DFT results

formula & symmetry & case & theory & calculated band gap [eV] & observed \\
\hline
GeSi5 & I-4m2 & - & WC & 0.45 & - \\
KLaSn2O6 & P4/mmm, no. 123 & (110) biaxial strain, ε = +1.5% & BLYP+D3(BJ) & 0.57 & - \\
GaAlO3 & R32, no. 155 & - & revTPSS & 4.12 & GaAlO3 (alloy, R-3c): band gap = 6.45 eV (film, XPS energy-loss onset) \\
WMoSe6 & Amm2 & - & r²SCAN+rVV10 & 0.00 & - \\
Li5TaO5 & C2/m, no. 12 & -0.8% uniaxial strain parallel to [100] & HSE06 & 5.23 & - \\
ordered Hf0.5Zr0.5O2 & P-4m2, no. 115 & pressurized to 3 GPa & GW (G0W0@LDA) & 6.09 & - \\
Ba2ZrTiO6 & P4/mmm & - & HSE06 & 3.26 & Ba2ZrTiO6 (alloy, Pm-3m): band gap = 3.3 eV (diffuse reflectance) \\
Pb2TiMnO6 & P4/mmm, no. 123 & - & revPBE & 0.00 & - \\
YScTa2Ga4As4 & C222 & -1% uniaxial strain along [100] & PBEsol & 0.00 & - \\
TaTiRu2Rh2Co2 & Pmmm, no. 47 & (001) biaxial strain, ε = +2.4% & optB88-vdW & 0.00 & - \\
NaVS2 & R-3m, no. 166 & in the unit cell of NaVSe2 & r²SCAN & 0.25 & - \\
ZrSiC2 & P3m1, no. 156 & - & r²SCAN & 0.29 & - \\
tetragonal perovskite BaTiO3 & - & +2% (001) biaxial strain, out-of-plane dimension fixed & PBEsol & 1.76 & unstrained BaTiO3 (P4mm): band gap = 3.4 eV \\
Ni3Cu3Sn2 & Pmm2 & - & vdW-DF & 0.00 & - \\
Cd2SeSO8 & Amm2 & -1.6% biaxial strain in the (001) plane & HSE06@PBE & 3.92 & - \\
Fe2Ni3 & R-3m, no. 166 & - & r²SCAN+rVV10 & 0.00 & - \\
beta-Zn2V2O7 & C2/m, no. 12 & - & GW (G0W0@PBE) & 3.73 & - \\
CuAu-I Ga0.5Al0.5As & - & - & PBE & 0.85 & - \\
MgMoO4 & Cmcm & - & r²SCAN0 & 6.42 & MgMoO4 (C2/m): optical gap = 4.97 eV (the energy at which the edge's Urbach tails converge, from 100 to 500 K, by optical absorption, on a single crystal) \\
Zr2TiSiO8 & Cmmm & -2% uniaxial strain along [100] & PBE & 1.67 & - \\
TaSnPt2Te8 & P2/m & - & AM05 & 0.00 & - \\
Na3As-type Rb3As & P6_3/mmc, no. 194 & (0001) biaxial strain, ε = +2% & PBEsol+D3 & 0.00 & - \\
T2-MgAl2C2 & P-3m1 & -2.4% biaxial strain in the (11-20) plane & WC & 1.52 & - \\
AgLi2CuS2 & P-6m2, no. 187 & pressurized to 8 GPa & HSEsol & 1.16 & - \\